Calculated properties

crystal, space group, system, method, remark, computed lowest direct bandgap [eV], lab value
RbYCdN2, P222, +2.4% biaxial strain in the (100) plane, PBE0@PBE, -, 1.740, -
Ga8Te2Se3S3, P3m1, -, HSE06@PBE, -, 0.728, -
rhombohedral BTO, R3m, under biaxial strain of +1.5% in the (0001) plane, DFT (PBEsol), -, 2.802, "unstrained BaTiO3 (P4mm): smallest direct gap 3.05 eV (298 K, optical absorption)"
trigonal Al3P2As, P3m1, under biaxial strain of -1.6% in the (0001) plane, GW (G0W0 from LDA), -, 3.005, -
monoclinic GeSi2N4, Pm, under biaxial strain of -1% in the (100) plane, DFT (PBEsol), -, 3.681, -
Y2Se3, Pnma, +2% biaxial strain in the (001) plane, HSE06@PBE, -, 1.222, -
MoSSe, -, sheet, r2SCAN+rVV10, -, 1.814, -
anatase titanium dioxide, -, -, DFT (r2SCAN), -, 2.783, "smallest direct gap 3.98 eV (anatase, experiment quoted from earlier work)"
T2-MgAl2C2, P-3m1, -1.2% biaxial strain in the (0001) plane, GW (G0W0 from PBE), -, 3.799, -
cubic inverse perovskite Ca3GeO, -, -, MS2, -, 0.251, "Ca3GeO (Imma): optical gap 0.8 eV (from a Tauc plot for a direct gap, at room temperature, by diffuse reflectance, on a pressed powder)"
trigonal ZnCdO2, P3m1, -, DFT-LDA, doubtful: the gap is so narrow that the bands may be crossed or inverted, 0.026, -
tetragonal SnMg2SiN4, I-4, +1.5% uniaxial deformation along [100], GW (G0W0 from PBE), -, 3.856, -
Ga8P5As3, Pm, +1% biaxial strain in the (100) plane, HSE06@PBE, -, 1.609, -
monoclinic Ge3Si5, Cm, +2% uniaxial deformation along [100], DFT (r2SCAN), -, 1.015, -
monoclinic TaBiBa2O6, -, -, HSE06@PBE, -, 3.729, "TaBiBa2O6 (R-3): band gap 3.2 eV (film, 40 nm, optical absorption)"
chalcopyrite CuGaTe2, I-42d, -, PBEsol+D3, -, 0.483, band gap 1.24 eV (chalcopyrite)